Calculated properties

Task: estimate the PBE+D3(BJ) result for a 2D sheet of niobium molybdenum sulfide NbMoS4 in Pmma, No. 51 (1-layer-thick film).
Answer: calculated bandgap energy 0.00 eV

Task: estimate the PBE+D3(BJ)+SOC result for the gallium antimonide GaSb in I-4m2, No. 119.
Answer: calculated bandgap energy 0.00 eV
When GaSb (zincblende, F-43m) is measured, the band gap is 0.81 eV (4 K).

Task: estimate the r2SCAN result for Mg3ZnSi4N8 in P1, No. 1.
Answer: calculated bandgap energy 4.30 eV

Q: What does rev-vdW-DF2 give for Bi2Sb2SeTe5 in Pm, No. 6?
A: The calculated bandgap energy is 0.22 eV.